Calculated properties

Calculations on trigonal InGa2TeSe2 (#156) with HSE06+D3 yield an a of 3.956 angstrom, a cell length c of 25.40 angstrom, a ρ of 5.207 g/cm^3, a mean nearest-neighbour (NN) spacing of 2.569 angstrom, a smallest first-neighbour distance of selenium of 2.519 angstrom and a longest Se–neighbour distance in the first coordination sphere of 2.621 angstrom.
Calculations on hexagonal Ti5Ta (#189) with r2SCAN yield an a of 5.077 angstrom, a cell length c of 4.700 angstrom, a ρ of 6.653 g/cm^3 and a mean nearest-neighbour (NN) spacing of 2.892 angstrom.
Calculations on AgGa6Sn (Cmmm) (P4/mmm order) with PBEsol yield an a of 6.068 angstrom, a b-axis lattice constant of 6.091 angstrom, a cell length c of 8.098 angstrom, a ρ of 7.156 g/cm^3 and a mean nearest-neighbour (NN) spacing of 2.899 angstrom.
With PBEsol, we obtain for Fe2Co3Pt2Ni (I-4m2) an a of 3.644 angstrom, a cell length c of 14.38 angstrom, a ρ of 12.82 g/cm^3 and a mean nearest-neighbour (NN) spacing of 2.543 angstrom.
As measured, UGe2 (Cmmm) has a = 4.04, c = 4.12 Å (orthorhombic, Cmmm setting, on the paper's own axes). Calculations on UGe2 (Cmmm) with PBEsol yield an a of 4.040 angstrom, a b-axis lattice constant of 13.62 angstrom, a cell length c of 4.177 angstrom, a ρ of 11.07 g/cm^3, a mean nearest-neighbour (NN) spacing of 2.855 angstrom and a smallest first-neighbour distance of uranium of 2.868 angstrom.
In the lab, C10H6N4O4 (Fmmm) shows a = 6.117, b = 8.97, c = 17.25 Å (293 K, diffraction, on the paper's own axes). With r²SCAN+D3(BJ), we obtain for orthorhombic C10H6N4O4 (#69) (1.5 GPa) an a of 5.669 angstrom, a b-axis lattice constant of 8.721 angstrom, a cell length c of 17.11 angstrom, a ρ of 1.933 g/cm^3, a mean nearest-neighbour (NN) spacing of 1.179 angstrom and a smallest first-neighbour distance of nitrogen of 1.055 angstrom.
Calculations on orthorhombic GeSi4C7 (#38) with r²SCAN+rVV10 yield an a of 6.882 angstrom, a b-axis lattice constant of 2.870 angstrom, a cell length c of 16.61 angstrom, a ρ of 2.724 g/cm^3 and a mean nearest-neighbour (NN) spacing of 1.613 angstrom.
With r²SCAN+D3(BJ), we obtain for Sc2GeAt2 (R-3m) (-1% biaxial strain in the (0001) plane) an a of 4.011 angstrom, a cell length c of 31.52 angstrom, a ρ of 6.607 g/cm^3, a mean nearest-neighbour (NN) spacing of 2.864 angstrom, a smallest first-neighbour distance of germanium of 2.726 angstrom and a longest Ge–neighbour distance in the first coordination sphere of 2.726 angstrom.
Calculations on monoclinic Y3ScGa2Se6 (#8) ((100) biaxial strain, ε = +1.6%) with r2SCAN yield an a of 6.917 angstrom, a b-axis lattice constant of 12.26 angstrom, a cell length c of 7.415 angstrom, a ρ of 5.156 g/cm^3, a mean nearest-neighbour (NN) spacing of 2.833 angstrom and a smallest first-neighbour distance of gallium of 2.926 angstrom.
Calculations on cubic MgScIr4 (#216) (ε_[111] = -0.5%, uniaxial) with r2SCAN yield an a of 7.331 angstrom, a ρ of 14.13 g/cm^3, a mean nearest-neighbour (NN) spacing of 2.732 angstrom, a smallest first-neighbour distance of iridium of 2.583 angstrom, a longest Ir–neighbour distance in the first coordination sphere of 2.601 angstrom and a mean ε_trans of 0.144 %.
When C30H18 (C2/c) is measured, a = 22.535, b = 5.356, c = 16.749 Å (173.15 K, X-ray diffraction, on the paper's own axes). With HSE06+D3, we obtain for C30H18 (C2/c) (at 2 GPa) an a of 21.44 angstrom, a b-axis lattice constant of 5.139 angstrom, a cell length c of 16.05 angstrom, a ρ of 1.430 g/cm^3, a mean nearest-neighbour (NN) spacing of 1.145 angstrom and a smallest first-neighbour distance of hydrogen of 1.079 angstrom.
Calculations on orthorhombic Ba3Mg6Pt3Ag2Au (#42) ((010) biaxial strain, ε = +3%) with r2SCAN yield an a of 6.471 angstrom, a b-axis lattice constant of 18.39 angstrom, a cell length c of 12.66 angstrom, a ρ of 6.856 g/cm^3, a mean nearest-neighbour (NN) spacing of 2.875 angstrom and a smallest first-neighbour distance of gold of 2.843 angstrom.
With r2SCAN, we obtain for tetragonal NiCu6Zn (#123) ((001) biaxial strain, ε = +1.5%) an a of 5.162 angstrom, a cell length c of 3.493 angstrom, a ρ of 9.018 g/cm^3, a mean nearest-neighbour (NN) spacing of 2.515 angstrom, a smallest first-neighbour distance of nickel of 2.503 angstrom and a longest Ni–neighbour distance in the first coordination sphere of 2.581 angstrom.
As measured, unstrained Nb2O5 (phase not stated) has a density of 4.55 g/cm³. With HSE06, we obtain for N-niobia ((001) biaxial strain, ε = -2%) an a of 28.08 angstrom, a b-axis lattice constant of 3.709 angstrom, a cell length c of 17.66 angstrom, a ρ of 4.651 g/cm^3, a mean nearest-neighbour (NN) spacing of 1.834 angstrom and a smallest first-neighbour distance of oxygen of 1.732 angstrom.
Calculations on orthorhombic Zr3Ni4Si3Ge (#44) ((001) biaxial strain, ε = -2%) with r2SCAN yield an a of 3.786 angstrom, a b-axis lattice constant of 12.51 angstrom, a cell length c of 6.490 angstrom, a ρ of 7.189 g/cm^3, a mean nearest-neighbour (NN) spacing of 2.426 angstrom and a smallest first-neighbour distance of germanium of 2.370 angstrom.
Experiment gives RbFeSe2 (C2/c) a = 7.476, b = 12.1, c = 5.666 Å (295 K, powder X-ray diffraction, on the paper's own axes). Calculations on RbFeSe2 (C2/c) with PBEsol yield an a of 7.383 angstrom, a b-axis lattice constant of 11.87 angstrom, a cell length c of 5.451 angstrom, a ρ of 4.479 g/cm^3, a mean nearest-neighbour (NN) spacing of 2.598 angstrom and a lattice angle β of the conventional cell of 111.7 °.